- AgVO3 (Cm): GGA-PBEsol static permittivity 9
- AlNaPo₂ (I4/mcm): GGA-PBEsol (remark: doubtful) static permittivity 19
- MgGaPO (Pca21): GGA-PBEsol static permittivity 12
- AlRbC₂O₆ (R3̄): r2SCAN+D3(BJ) static permittivity 6
- KCdClBr2 (P21/m): r2SCAN+D3(BJ)-ATM static permittivity 8
- chalcopyrite CuBS₂, (110)-plane biaxial strain: +1%: GGA-PBEsol static permittivity 10
- Zn₂Be₃Se₅ (R3m): GGA-PBEsol static permittivity 9
- ordered Al₀.₇₅In₀.₂₅As (P4̄3m): GGA-PBEsol static permittivity 13
- MgRb₂H₄ (I4/mmm): r²SCAN static permittivity 7
- chalcopyrite CdSiP₂, +3.6% uniaxial deformation along [110], cell otherwise fixed: GGA-PBEsol (remark: doubtful) static permittivity 14
- NbSn₂ScO₆ (Amm2): GGA-PBEsol static permittivity 38
- BiIn₃Sb₄O₁₂ (P1): GGA-PBEsol static permittivity 14
- 3C-AlN, -3% uniaxial deformation along [110], cell otherwise fixed: r²SCAN static permittivity 8; vs lab value: AlN (F-43m): static permittivity = 8.07 (film, from the ellipsometric dielectric function)
- HP-Bi₂O₃: GGA-PBEsol static permittivity 49; vs lab value: Bi2O3 (P21/c): static permittivity = 18.2 (298 K, at 2 MHz)
- AlMg₂NaS₄ (I4̄2m): GGA-PBEsol static permittivity 7
- Al₃BP₃As (Pmm2): r²SCAN (remark: doubtful) static permittivity 10
- Al₄ScAs₅ (I4̄), at the lattice parameters of GaAl₄As₅: GGA-PBEsol static permittivity 12
- beta-SrGeP₂O₈: r²SCAN static permittivity 11
- CdSr₂O₃ (I4/mmm), at 4 GPa: GGA-PBEsol (remark: doubtful) static permittivity 35
- IrLiRb₂Br₆ (P3̄m1), (112̄0)-plane biaxial strain: -1.2%: GGA-PBEsol static permittivity 8
- KRhS2 (R-3m): GGA-PBEsol (remark: doubtful) static permittivity 12
- Bi5SbWO12 (P1), +4.5% biaxial strain in the (010) plane: GGA-PBEsol static permittivity 48
- Al₄ZnAs₄S (R3m), (0001)-plane biaxial strain: +0.8%: r²SCAN static permittivity 10
- Nb₂KRbO₆ (R3m): r2SCAN+D3(BJ)-ATM static permittivity 28
- Al₂Se₅ (I4/m), (001)-plane biaxial strain: +1%: r2SCAN+D3(BJ)-ATM static permittivity 22
- CsNa2Sc3Se6 (Cm): GGA-PBEsol static permittivity 20
- ZnSc2SeS3 (Cm), on the lattice of ZnGa2SeS3: r²SCAN static permittivity 9
- Sn₂CN₄ (Aea2): r²SCAN static permittivity 10
- Y₂CaO₄ (Fd3̄m): GGA-PBEsol static permittivity 14
- LiTiRuP (F-43m): GGA-PBEsol static permittivity 35
- BiTeF (P6₃mc): r²SCAN static permittivity 40
- Li₂KF₃ (I4/mmm), at the lattice parameters of RbLi₂F₃: r²SCAN static permittivity 10